First-principles data

## AsClHg2 in R3m
GGA-PBEsol results
E_f: -0.15 eV/atom

## Al2NaZn2 in I4/mmm
DFT-LDA results
volume per atom: 18.1 A^3/atom

## AlAs3GaIn in P3m1
PBE+D3 results
volume per atom: 25.2 A^3/atom

## 2H-AgGaO2
GGA-PBE results
bulk modulus: 136 GPa
lab value: AgGaO2 (3-layer polytype, R-3m): bulk modulus 169 GPa (powder, synchrotron XRD to 9.7 GPa)

## Ti in P6/mmm, +0.8% biaxial strain parallel to (11-20)
GGA-PBE results
volume per atom: 17.3 A^3/atom
lab value: unstrained Ti (P63/mmc): volume 17.66 Å³/atom (diffraction)

## O3Sc4Te3 in P2/m
SevenNet-0 (machine-learned potential) results
remark: doubtful: it relaxed to a cell whose proportions differ from the given one's by over 8%
volume per atom: 18.9 A^3/atom

## ordered Sn0.125Si0.375Ge0.5 in Amm2
DFT-LDA results
calculated energy band gap: 0.00 eV

## CsH6MnNa in F-43m
GGA-PBEsol results
density ρ: 2.537 g/cm³
nearest-neighbor distance averaged over all atoms: 1.935 Å
a-axis length: 8.281 Å
avg. NN distance at the Na site (12 neighbors): 2.959 Å

## In4TeSeS2 in Fmm2
r²SCAN results
remark: doubtful: the gap is so narrow that the bands may be inverted
electron effective mass: 0.41 m₀

## K2NaGaAs2 in Ibam, -1% biaxial strain in the (001) plane
GGA-PBEsol results
calculated direct band gap: 0.944 eV

## rutile O2W, +1.2% biaxial strain parallel to (001)
GGA-PBEsol results
volume per atom: 11.2 A^3/atom
lab value: unstrained O2W (P21/c): volume 11.09 Å³/atom (diffraction)

## ordered RuGe0.25Si0.75 in R3, +1.5% biaxial strain parallel to (0001)
r²SCAN results
volume per atom: 13.7 A^3/atom

## GaSe, sheet
GGA-PBEsol results
E_f: -0.55 eV/atom

## AlLa2O6Sc in R-3, -0.8% biaxial strain parallel to (0001)
GGA-PBEsol results
static dielectric constant κ: 34.5

## CdMg2O8Sn5 in Pm
HSEsol results
calculated energy band gap: 0.67 eV

## FeO6OsSr2 in P4/mmm
PET-OMat-S (machine-learned potential) results
stiffness matrix element C44: 75.25 GPa

## CIrS4 in P21/c
GGA-PBEsol results
calculated energy band gap: 0.00 eV

## ordered AlP0.6As0.4 in R3m, with the lattice vectors of Ga5P3As2
GGA-PBE results
nearest-neighbor distance averaged over all atoms: 2.408 Å
avg. NN distance at the Al site (4 neighbors): 2.426 Å

## GeSi3O8 in C2/m
PBE+D3(BJ) results
electron effective mass: 0.42 m₀

## Ni4P4SrZr in C2/m, P = 3 GPa
GGA-PBEsol results
mean density of states in a window of roughly ±0.2 eV centred on EF: 0.321 states/eV per atom

## CuO3Sn2 in P4/nmm
DFT-LDA results
E_f: -1.11 eV/atom

## Ge2O8SiZr in P2/m
r²SCAN results
energy relative to the ordered Pmmm structure: -25.56 meV atom⁻¹

## CoNiO2 in P2/m, -1.2% biaxial strain parallel to (001)
DFT-LDA results
volume per atom: 8.4 A^3/atom

## ordered MgS0.2Te0.8 in R3m
PET-MAD-S 1.6 (machine-learned potential) results
frequency of the lowest Γ-point optical mode (negative values denote imaginary frequencies): 26.40 cm⁻¹

## CrNbO10S2 in P4
SevenNet-0 (machine-learned potential) results
frequency of the lowest Γ-point optical mode (negative values denote imaginary frequencies): 81.99 cm⁻¹

## C2SiTi in Cm, ordered, space group Pm, 50% unlike pairs
PET-OMAD-S (machine-learned potential) results
volume per atom: 11.6 A^3/atom

## 4H-CSi, starting from P63mc structure 2
HSE06@PBE results
calculated direct band gap: 4.421 eV
lab value: CSi (3C, F-43m): smallest direct gap 6.0 eV (298 K)

## ordered In0.25Ga0.75As0.25Sb0.75 in R3m
GGA-PBE results
remark: doubtful
mean density of states in a window of roughly ±0.2 eV centred on EF: 0.029 states/eV per atom

## GaInO3 in I4/mcm, P = 7.5 GPa
GGA-PBEsol results
calculated direct band gap: 0.543 eV
lab value: GaInO3 (β-Ga2O3 type, C2/m) at ambient pressure: band gap 3.3 eV (approximate)

## SnSiO4 in Cmmm, +3% biaxial strain in the (001) plane
rigid-ion Morse (force field) results
frequency of the lowest Γ-point optical mode (negative values denote imaginary frequencies): -194.6 cm⁻¹

## BaHf2O6Pb in Pmm2, +0.8% [001] uniaxial strain
SCAN results
calculated energy band gap: 4.05 eV

## ordered Sn0.2Si0.3Ge0.5 in R3m
PET-OMAD-S (machine-learned potential) results
isotropic shear modulus μ (Hill approximation): 30.51 GPa
Young's modulus (Voigt–Reuss–Hill average): 78.60 GPa
ν_VRH: 0.288
empirical-model Hv: 4.607 GPa
polycrystalline longitudinal elastic wave velocity vl: 4.649 km/s
transverse sound velocity vt of the polycrystalline aggregate: 2.537 km/s